Computed values

Within DFT (r2SCAN), GeSb2S2Te2 (space group Cm) (at 0.5 GPa) is found to have a V/N of 29.9 Å³ per atom.

Li2TaNbO6 (space group P4/mmm) was studied in MACE-MPA-0 (machine-learned potential), where its V/N equals 12.6 Å³ per atom.

Within DFT (PBEsol), ordered Ge0.5Si2.5N4 (space group I-4) ((100) in-plane biaxial strain of +4.5%) is found to have a V/N of 10.3 Å³ per atom.

Al3PSb2 (space group I-4m2) was studied in DFT (PBEsol), where its V/N equals 25.9 Å³ per atom.

Within PET-OMat-S (machine-learned potential), B2NP (space group P3m1) is found to have a V/N of 8.8 Å³ per atom.

Within PW91, 2H-gallium monoarsenide (under uniaxial strain of +0.75% in the [0001] direction) is found to have a V/N of 23.8 Å³ per atom. Experiment gives unstrained GaAs (F-43m) a volume of 22.59 Å³/atom (diffraction).

Pt2MnGa (space group Fm-3m) was studied in DFT (r2SCAN), where its V/N equals 14.8 Å³ per atom.

barium ferroniobate (space group P4/mmm) ((001) in-plane biaxial strain of +1%) was studied in PET-OMat-S (machine-learned potential), where its V/N equals 14.1 Å³ per atom.

Within DFT (r2SCAN), T1-phase sodium metaniobate (space group Cmcm) is found to have a V/N of 11.8 Å³ per atom. Experiment gives NaNbO3 (Pbcm) a volume of 11.89 Å³/atom (diffraction).

Within DFT (r2SCAN), ordered Hf0.75Ti0.25B (space group Cmmm) is found to have a V/N of 13.4 Å³ per atom.

YAlO3 (space group Pnma) was studied in DFT (r2SCAN), where its V/N equals 10.2 Å³ per atom. Experiment gives YAlO3 (P63/mmc) a volume of 12.34 Å³/atom (diffraction).

Al8AsP3Sb4 (space group R3m) (under uniaxial strain of +2% in the [11-20] direction) was studied in SevenNet-0 (machine-learned potential), where its V/N equals 25.4 Å³ per atom.

silver cobaltite (space group R-3m) (under uniaxial strain of -0.75% in the [0001] direction) was studied in CHGNet 0.3.0+D3(BJ) (machine-learned potential), where its V/N equals 11.0 Å³ per atom.

NaLiNb2O6 (space group R3) was studied in DFT-LDA, where its V/N equals 11.2 Å³ per atom.

Within SevenNet-l3i5+D3(BJ) (machine-learned potential), GaAl6N7 (space group R3m) ((0001) in-plane biaxial strain of -0.5%) is found to have a V/N of 10.5 Å³ per atom.

ordered Hf0.75Zr0.25O2 (space group Amm2) was studied in PET-OMat-S+D3(BJ) (machine-learned potential), where its V/N equals 11.1 Å³ per atom.